At the r2SCAN level, FeCo3 (P4/mmm) shows a largest atomic magnetic moment of 3.03 μ_B, a saturation magnetic polarisation J_s of 2.23 T, an absolute DOS spin polarization at E_F of 58 % and a ferromagnetic stabilization energy relative to the lowest competing magnetic order of 106 meV per magnetic atom. At the r2SCAN level, SrBe(CN2)2 (I4/mcm) shows a ρ_calc of 2.98 g/cm³, a formation energy ΔE_cp relative to the most competing phases of 32 meV per atom and a cohesion energy of 5.76 eV/atom. According to PBE, monoclinic Cd3TeO6 has a total magnetic moment per atom of 0.0 μB/atom. According to r2SCAN, MgWPt6 (Fm-3m) has a mean atomic volume of 15 Å3/atom. According to r2SCAN, CsBH4 (F-43m) has a total magnetic moment per atom of 0.0 μB/atom. According to r2SCAN, Ra2TiO3(TeO3) (R3m) has a mean atomic volume of 16 Å3/atom. According to HSE06, Rb2HfI6 (P-3m1) has a computed band gap E_g of 2.9 eV. At the HSE06 level, CdSi2Te (P2221) shows a computed band gap E_g of 0.0 eV. According to r²SCAN+rVV10, RuCl2F2 (P2_1/c) (remark: the magnetic order is undecided) has a largest atomic magnetic moment of 1.06 μ_B, a saturation magnetic polarisation J_s of 0.00 T and a ferromagnetic stabilization energy relative to the lowest competing magnetic order of -1 meV per magnetic atom. At the r²SCAN+D4 level, NO2I (P2_1/m) shows a mean atomic volume of 21 Å3/atom. According to r2SCAN, BaLa2Mo2O3N4 (I4/mmm) has an enthalpy of formation of -1.9 eV/atom. At the r2SCAN level, Mn4Fe5Co (P4mm) shows a ρ_calc of 7.36 g/cm³ and a DOS at the Fermi level of 0.61 per eV per atom. At the r2SCAN level, Li8Zr2N5 (Imm2) shows a mean atomic volume of 11 Å3/atom. According to r²SCAN+U, LiFe2F6 (C2) has a largest atomic magnetic moment of 4.08 μ_B, a saturation magnetic polarisation J_s of 0.80 T and a ferromagnetic stabilization energy relative to the lowest competing magnetic order of -12 meV per magnetic atom. According to r²SCAN linear response, Monte Carlo, BaSrTc2O6 (Fm-3m) (transition: Néel) has a Néel temperature from linear-response theory of 918 K. At the HSE06 level, ordered InSb0.25As0.75 (P-43m) shows a computed smallest direct gap of 0.21 eV. According to r2SCAN, Li4MnH6 (Im-3m) has a Bader charge on H of -0.66 e. At the r2SCAN level, Sr2MnAlO5 (Ima2) shows an enthalpy of formation of -2.9 eV/atom. According to r²SCAN+rVV10, ordered Cs0.6Na0.4Cl (P4/mmm) has an enthalpy of formation of -2.1 eV/atom. According to r2SCAN, TaMoO4 (P-1) has a ρ_calc of 8.21 g/cm³, a formation energy ΔE_cp relative to the most competing phases of 25 meV per atom and a cohesion energy of 6.73 eV/atom. At the r²SCAN+D4 level, N2S3Cl (P-1) shows an enthalpy of formation of 0.3 eV/atom. According to r2SCAN, NiB4O7 (Cmcm) has a ρ_calc of 3.99 g/cm³, a formation energy ΔE_cp relative to the most competing phases of 8 meV per atom and a cohesion energy of 6.43 eV/atom. At the a study of an altermagnet's splitting in HSE06 (with r²SCAN+U+rVV10's k-mesh correction) level, CoTeO4 (Pnc2) shows an average altermagnetic splitting ⟨ΔE⟩ from HSE06 of 0.030 eV. According to evGW0, BiNbO4 (I4_1/a) has a computed band gap E_g of 4.3 eV. In the lab, BiNbO4 (Pnna) shows an optical gap of 3.08 eV (at an unstated temperature, by diffuse reflectance, on a polycrystal). At the r²SCAN+U level, LiCo2CrO4 (P1) shows a total magnetic moment per atom of 0.8 μB/atom. At the r²SCAN+rVV10 level, PbPtBr6 (R-3) shows an enthalpy of formation of -0.6 eV/atom. At the PBE level, CsSrLuCl6 (P-31c) shows a mean atomic volume of 39 Å3/atom. According to PBE, Li3NbO4 (Pmn2_1) has a mean atomic volume of 12 Å3/atom. Experiment gives Li3NbO4 (C2/m) a volume of 9.39 Å³/atom (20 K, diffraction). At the a learned potential, harmonic, on a structure that the potential relaxed and DFT didn't level, Mn2Ge (P-62m) shows a minimum optical mode frequency at Γ from a machine-learning force field (MLFF, imaginary modes negative) of 119 cm^-1, a highest Γ-point phonon frequency without LO-TO splitting (machine-learning potential) of 315 cm^-1, a minimum phonon frequency over cell-doubling q-points with a machine-learned interatomic potential (negative values denote imaginary frequencies) of 66 cm^-1, a most negative phonon frequency (MLIP, 0 if no imaginary modes) of 0 cm^-1, a highest phonon wavenumber calculated with a machine-learning force field of 341 cm^-1 and a MLIP-predicted mean phonon wavenumber of 189 cm^-1. At the r2SCAN level, LaLuSc2O6 (P2_1/m) shows a computed band gap E_g of 4.6 eV. According to r2SCAN, SrCaBeZnSi2 (P2_1/m) (spin-paired calculation) has a shear elastic modulus of 49 GPa and a Young's modulus of elasticity of 116 GPa. According to r2SCAN, RuOsVO6 (P42nm) has a largest atomic magnetic moment of 1.07 μ_B, a saturation magnetic polarisation J_s of 0.24 T and an absolute DOS spin polarization at E_F of 8 %.